Simulation summary

We ran r2SCAN+U on SmMoO₃ (R3̄, no. 148) and found that its volume is 14 Å³ per atom.
When MnFe₂TiO₆ (R3, no. 146) is calculated with r2SCAN+U, the volume is 10 Å³ per atom.
When AuOCl (R3̄, no. 148) is calculated with r2SCAN, the volume is 19 Å³ per atom. As measured, AuOCl (R-3) has a volume of 18.98 Å³/atom (diffraction).
When Mg₄Ta₃W₂Au₅ (P4/mmm, no. 123) is calculated with r2SCAN, the volume is 17 Å³ per atom.
We ran r2SCAN on LiBaO (P4/nmm, no. 129) and found that its volume is 22 Å³ per atom.
We ran r2SCAN on NaHg₅ (P6/mmm, no. 191) and found that its volume is 25 Å³ per atom.
We ran r2SCAN+rVV10 on PbGe₄Si₃ (I4̄2m, no. 121) and found that its volume is 23 Å³ per atom.
When BeHfN₂ (R3̄m, no. 166) is calculated with r2SCAN, the volume is 12 Å³ per atom.
When Mg2TaON2 (P63/mmc) is calculated with r2SCAN, the volume is 10 Å³ per atom.
We ran HSE06 on Mg₂SnTa₂O₉ (C2/c, no. 15) and found that its volume is 11 Å³ per atom.
We ran r2SCAN+U on WO₃ (Cc, no. 9) and found that its volume is 17 Å³ per atom. In experiments on WO3 (P21/c), the volume is 13.24 Å³/atom (diffraction).
We ran r2SCAN+U on Rb₄PbTiO₆ (C2/m, no. 12) and found that its volume is 19 Å³ per atom.
When La9Sc7O24 (P-1) is calculated with r2SCAN, the volume is 14 Å³ per atom.
When LaTh₂CuAs₄ (I4̄2d, no. 122) is calculated with r2SCAN, the volume is 24 Å³ per atom.
When BiInTe (Pnma, no. 62) is calculated with optB88-vdW, the volume is 36 Å³ per atom.
We ran r2SCAN+rVV10 on NaAlTe₂ (I4̄2d, no. 122) and found that its volume is 33 Å³ per atom.